First-principles data

At the r2SCAN level, BaCaSn3 (space group Cmcm, orthorhombic) shows a Fermi-level DOS including spin-orbit effects of 0.32 per eV per atom.
According to r2SCAN+rVV10 shifted to the HSE06 gap, Rb4Ac3BiS8 (space group R-3m) has a n(0) of 2.23, an electronic contribution to the dielectric constant of 4.96, a RI at 589 nm of 2.36, a Δn(λ → ∞) of 0.123, a birefringence at 589 nm of 0.160 and an Abbe number of 12.
At the r2SCAN+rVV10 level, Cs4Ag2AsP (space group Amm2, orthorhombic) shows an electron effective mass along c of 0.36 mₑ, an electron mass parallel to the a-axis of 0.38 mₑ and a b-axis electron effective mass of 0.54 mₑ.
At the r2SCAN level, CaRhIr2Al4 (space group R-3m) shows a CIE 1976 lightness of 79, an a* (CIELAB colour) of -4, a yellowness (b*) of 8 and a CIELAB chroma C* of 9.
At the r2SCAN+rVV10 level, BaSn3S4 (space group Cmcm) shows a calculated direct gap E_g^dir of 0.25 eV and a calculated band gap including spin-orbit coupling of 0.29 eV.
At the r2SCAN shifted to the HSE06 gap level, SrBeUN3 (space group P21/m) shows a n (λ = 589 nm, E at 36° to c) of 2.27, a refractive index at 589 nm for light polarized at 52° to a of 2.57 and a refractive index for 589 nm light polarised at an angle of 21° to the b-axis of 2.57.
According to r2SCAN, Pb2HoAl3O8 (space group Pn-3m) has a V/N of 15.0 A^3/atom. As measured, it has a volume of 14.91 Å³/atom (diffraction).
According to r2SCAN, YCu5Al7 (space group Imm2, orthorhombic) has an Y 4d partial density of states at the Fermi level per eV per Y atom of 0.55, a Cu 3d partial density of states at the Fermi level per eV per Cu atom of 0.068 and an Al 3p partial density of states at the Fermi level per eV per Al atom of 0.20.
At the r2SCAN level, Rh2Pt6In (space group P4_2/mnm, tetragonal) shows a distance between nearest platinum atoms of 2.77 angstrom, a nearest-neighbour bond length d(Pt–In) of 2.78 angstrom and a nearest-neighbour bond length d(Rh–Pt) of 2.78 angstrom.
According to r2SCAN, Mg2ZrIn (space group P4/mmm) has an unscreened Drude plasma frequency ħω_p of 4.03 eV, a lowest bulk plasmon energy of 13.16 eV, a solar absorptance of an opaque sample of 47 %, a VLT (10 nm film) of 29 %, a width of the photon-energy range with hyperbolic dispersion of 0.00 eV and an avg. Im ε_inter for λ from 800 to 2500 nm of 23.
According to r2SCAN, TaAu3 (space group P4/mmm) has an elastic stiffness C11 of 232 GPa, an elastic stiffness C12 of 132 GPa, an elastic stiffness C13 of 157 GPa, an elastic stiffness C33 of 205 GPa, an elastic stiffness C44 of 56.7 GPa and an elastic stiffness C66 of 32.5 GPa.
At the HSE06 level, In3Al13S21 (space group Cm) shows a calculated energy gap of 3.76 eV.
According to r2SCAN, Cr4Rh7Pt (space group P-1, triclinic) has a mean Bader effective charge Q_B of Cr of 0.86 e, a mean Bader effective charge Q_B of Rh of -0.41 e and a mean Bader effective charge Q_B of Pt of -0.54 e.
According to r2SCAN, Sc6PdGe2 (space group P-62m, hexagonal) has a formation energy from the elements of -0.70 eV/atom.
At the r2SCAN+rVV10 level, Rb2BaInSb2 (space group Pmc2_1, orthorhombic) shows a plasma energy of 1.62 eV, a root-mean-square Fermi velocity of 3.98 ×10⁵ m/s, an interconnect figure of merit ρλ of 77.7 ×10⁻¹⁶ Ω m², a minimum unscreened plasma frequency of 0.49 eV, an ω_p,max of 2.37 eV and a ρλ along the most favorable axis of 38.2 ×10⁻¹⁶ Ω m².
At the r2SCAN level, La12Co6Sb (space group Im-3, cubic) shows an occupation n_5s per Sb atom of 1.6, a mean energy of the filled antimony 5s states measured from the Fermi level of -9.27 eV, an occupation n_5p per Sb atom of 3.8 and a mean energy of the filled antimony 5p states measured from the Fermi level of -2.57 eV.
At the r2SCAN level, Sr2PtP3 (space group Fmmm, orthorhombic) shows a distance between nearest phosphorus atoms of 2.19 angstrom, a nearest-neighbour bond length d(Pt–P) of 2.30 angstrom and a nearest-neighbour bond length d(Sr–P) of 2.99 angstrom.
According to r2SCAN, LaMgRh2Si2 (space group P-3m1, trigonal) has a nearest-neighbour bond length d(Rh–Si) of 2.43 angstrom, a nearest-neighbour bond length d(Mg–Rh) of 2.62 angstrom and a nearest-neighbour bond length d(La–Si) of 3.18 angstrom.
At the r2SCAN+rVV10 level, ordered Sr0.5Ca0.5Br2 (space group P2/m, monoclinic) shows a hole density-of-states effective mass of 1.3 mₑ, an effective density of states in the valence band at 300 K of 3.7e+19 per cm³ and a valence-band separation E_v1 − E_v2 of 0.33 eV.
At the r2SCAN+rVV10 level, mercuric bromoiodide (space group Cmc2_1, orthorhombic) shows an energy above the convex hull of 6 meV atom⁻¹, a cohesive energy per atom of 1.66 eV/atom, a density of 6.32 g/cm³ and a formation energy per atom including spin-orbit coupling of -0.426 eV/atom.
According to r2SCAN, La2Au2SnGe (space group P3m1) has a plasma energy of 1.13 eV, a root-mean-square Fermi velocity of 2.74 ×10⁵ m/s, an interconnect figure of merit ρλ of 145 ×10⁻¹⁶ Ω m², a minimum unscreened plasma frequency of 0.70 eV, an ω_p,max of 1.30 eV and a ρλ along the most favorable axis of 117 ×10⁻¹⁶ Ω m².
At the HSE06 level, Bi2CrO6 (space group Aea2, orthorhombic) shows a calculated direct gap E_g^dir of 2.72 eV, a calculated band gap including spin-orbit coupling of 2.48 eV and a calculated direct gap E_g,dir with spin-orbit coupling included of 2.63 eV. Experiment gives Bi2CrO6 (phase not stated) a band gap of 2.05 eV.
At the r2SCAN level, Ca2Cu3Si (space group R-3m, rhombohedral) shows a mean Ca Bader volume of 13.2 Å3, a mean Cu Bader volume of 18.0 Å3 and a mean Si Bader volume of 21.5 Å3.
According to r2SCAN, Mg2Ta2FeCoIr2 (space group P-4m2, tetragonal) has an imaginary part of the dielectric constant due to interband transitions at 0.5 eV of 42, an imaginary part of the dielectric constant due to interband transitions at 0.75 eV of 36, an imaginary part of the dielectric constant due to interband transitions at 1 eV of 25, an imaginary part of the dielectric constant due to interband transitions at 1.25 eV of 18, an imaginary part of the dielectric constant due to interband transitions at 1.5 eV of 17 and an imaginary part of the dielectric constant due to interband transitions at 2 eV of 18.